Computed values

Q: What does HSE06 hybrid DFT give for Si$_{6}$V$_{2}$W (C222)?
A: The V/N is 12.7 Å³/atom.

Q: What does r²SCAN+rVV10 give for GaHO$_{2}$ (Cmc2$_{1}$)?
A: The V/N is 8.7 Å³/atom.
Experiment gives GaHO2 (Pnma) a volume of 8.21 Å³/atom (303 K, diffraction).

Q: What does BEEF-vdW give for SSe$_{3}$Sn$_{2}$ (Fmm2)?
A: The V/N is 26.4 Å³/atom.

Task: estimate the HISS result for BaCuGa (P-6m2).
Answer: V/N 27.4 Å³/atom

Task: estimate the PET-MAD-S 1.6 (machine-learned potential) result for Cu$_{3}$GaO$_{6}$Sc$_{2}$ (C2/m).
Answer: V/N 12.1 Å³/atom

Q: What does r²SCAN+D3(BJ) give for Hg4OTe3 (P3m1)?
A: The V/N is 30.2 Å³/atom.

Task: estimate the MACE-MPA-0 (machine-learned potential) result for Sc4PSb3 (Cmmm).
Answer: V/N 23.8 Å³/atom

Task: estimate the r2SCAN meta-GGA result for Ag$_{2}$FrRbTe$_{2}$ (P-3m1) (P = 4.5 GPa).
Answer: V/N 31.9 Å³/atom

Q: What does PET-OMat-S (machine-learned potential) give for C$_{2}$Ta$_{2}$VW (Pm)?
A: The V/N is 12.9 Å³/atom.

Task: estimate the r²SCAN+D3(BJ) result for BiSeBr (P63mc).
Answer: V/N 31.7 Å³/atom

Task: estimate the HISS result for AgSc$_{2}$Zn (Cmcm).
Answer: V/N 19.6 Å³/atom

Task: estimate the optB88-vdW result for NiSn$_{4}$ (I4/mmm) (-1.2% (001) biaxial strain).
Answer: V/N 24.1 Å³/atom